crystal	symmetry	observed	functional	remark	V/N [Å³/atom]
ordered Mg0.5Cd0.5S0.75Se0.25	Pmmm, no. 47	-	r2SCAN	-	20
InAlBSb3	Imm2	-	PET-OMAD-S (machine-learned potential)	-	27
Ag1 Al1 Se4 Zn2	Fmm2, no. 42	-	HSE06	-	24
Mo1 Te4 Zr1	Cm, no. 8	-	rVV10	-	29
Sc2Ti2Sn2O	I4/mmm	-	PBEsol	-	18
ordered CuAlS0.5Te1.5	C2, no. 5	-	PBEsol	-	24
ordered Cd0.6Zn0.4Se0.2Te0.8	R3m, no. 160	-	r2SCAN	-	31
zircon ScVO4	-	volume 11.79 Å³/atom (296 K, diffraction)	PBEsol	-	12
zinc-blende MnSe	F-43m	volume 24.64 Å³/atom (diffraction)	r2SCAN	-	26
Ba2 Ca1 O12 Pb1 Ti4	Fmm2, no. 42	-	r2SCAN+rVV10	-	12
LaPd4In2	I4/mmm	-	PBEsol	-	19
C1 N5 Nb1 W5	Pm, no. 6	-	PET-MAD-S 1.6 (machine-learned potential)	-	10
Y4Co4InGa	P4/m	-	r2SCAN	doubtful: it relaxed to a cell whose proportions differ from the given one's by over 8%	20
Ge2 La2 O1 Y2	I4/mmm, no. 139	-	r2SCAN	-	24
MgZnO2	Pmma	-	MACE-MPA-0 (machine-learned potential)	-	10
Cu1 Ge2 Ir1 La1	I-4m2, no. 119	-	SevenNet-0 (machine-learned potential)	-	19
Co1 Fe3 Ni1 Pt1	Amm2, no. 38	-	PET-OMat-S (machine-learned potential)	-	12
Cr4 N1	Fdd2, no. 43	-	r2SCAN	-	10
Li2 S4 Si1 Zn1	I-4, no. 82	-	PBEsol	-	19
Au1 Ir1 Nb5 V1	Pmm2, no. 25	-	PBEsol	-	16
Ag1 Al2 Ni3 Ti6	I4mm, no. 107	-	MACE-MPA-0 (machine-learned potential)	-	15
ordered In0.5Al0.5Se	I4/mcm, no. 140	-	r2SCAN	-	26
V3Mo	Cmcm	-	r2SCAN	-	14
Bi2Sb6Te9S3	Pm	-	MACE-MPA-0 (machine-learned potential)	-	36
ordered Sc0.6Ga0.4N	Immm, no. 71	-	HSE06	-	11
Ir1 Si3 Th1	I4mm, no. 107	-	PET-OMat-S (machine-learned potential)	-	18
L12 NbCo3	Pm-3m, no. 221	-	BEEF-vdW	-	12
Se3 V2	Cm, no. 8	-	PBEsol	-	18
Ba2 Bi2 Ge1	C2/m, no. 12	-	PBEsol	-	36
Ba1 S2 Sr1 Te2 Zr1	Cmcm, no. 63	-	r2SCAN	-	31
ordered CdSi0.5Ge0.5PAs	P1, no. 1	-	HSE06	-	23
ordered Zr0.25Ti0.75Pd3	P-3m1, no. 164	-	r2SCAN+SOC	-	15